[DFT (PBEsol)] Cd4BeSeTe4 (No. 160): cell volume per atom = 30.5 Å3/atom
[WC] YO2 (yttrium oxide) (No. 71): cell volume per atom = 13.3 Å3/atom; vs experimental value: YO2 (P21/c): volume 17.16 Å³/atom (diffraction)
[r2SCAN-L] fct FePt, uniaxial [100] strain of +1%: cell volume per atom = 14.1 Å3/atom; vs experimental value: unstrained FePt (P4/mmm): volume 13.70 Å³/atom (diffraction)
[DFT-LDA] BaAg2SiSe4 (I-42m): cell volume per atom = 24.5 Å3/atom
[hybrid DFT (HSE06)] Hf2TiSiC4 (No. 156), P = 4 GPa: cell volume per atom = 13.5 Å3/atom
[PET-OMat-S (machine-learned potential)] AgMnO2 (silver manganese oxide) (No. 12), -2% isotropic strain within the (100) plane (remark: not the ground state): cell volume per atom = 12.9 Å3/atom
[MACE-MPA-0 (machine-learned potential)] SnSi5 (tin silicide) (No. 156), +1.5% isotropic strain within the (0001) plane: cell volume per atom = 23.3 Å3/atom
[r2SCAN+SOC] Ti2W intermetallic (No. 139): cell volume per atom = 16.5 Å3/atom
[rev-vdW-DF2] 2H-SnS2 (P-3m1), +1.6% uniaxial strain along [11-20]: cell volume per atom = 23.1 Å3/atom
[DFT (PBEsol)] Cd4HgTe5 (cadmium mercury telluride) (No. 82): cell volume per atom = 34.2 Å3/atom
[MS1] YRu2B2 (I4/mmm): cell volume per atom = 14.7 Å3/atom
[PET-OMat-S (machine-learned potential)] M'-LuTaO4: cell volume per atom = 12.6 Å3/atom; vs experimental value: volume 11.92 Å³/atom (diffraction)
[DFT (r2SCAN)] In2AlAs2N (No. 44): cell volume per atom = 21.2 Å3/atom
[rVV10] In2Sb2S3Se3 (No. 160), +1% isotropic strain within the (0001) plane: cell volume per atom = 26.0 Å3/atom
[DFT (PBEsol)] SrSe3 (Pc): cell volume per atom = 27.3 Å3/atom
[rVV10] NbWSSe3 (No. 156), P = 2 GPa: cell volume per atom = 20.6 Å3/atom
[DFT (PBEsol)] Ti2NbN3 (titanium niobium nitride) (No. 71): cell volume per atom = 9.7 Å3/atom
[DFT (r2SCAN)] NbCuNi6 (Cmmm), -3% biaxial strain in the (001) plane: cell volume per atom = 11.1 Å3/atom
[DFT (r2SCAN)] Cu2HgSiSe3S (Cm): cell volume per atom = 21.6 Å3/atom
[DFT (PBEsol)] B2Al4P5As (No. 156), +0.75% isotropic strain within the (0001) plane: cell volume per atom = 18.0 Å3/atom
[SG4] AuCd-type NbPt, uniaxial [001] strain of +1.6%: cell volume per atom = 16.0 Å3/atom
[DFT (PBEsol)] Cu2ScAlO4 (copper scandium aluminum oxide) (No. 166), superlattice with 1/1 periodicity: cell volume per atom = 11.3 Å3/atom
[DFT (PBEsol)] AuZn2Ge (gold zinc germanide) (No. 194): cell volume per atom = 17.1 Å3/atom
[DFT (PBEsol)] Li2AlBS4 (I-4): cell volume per atom = 17.1 Å3/atom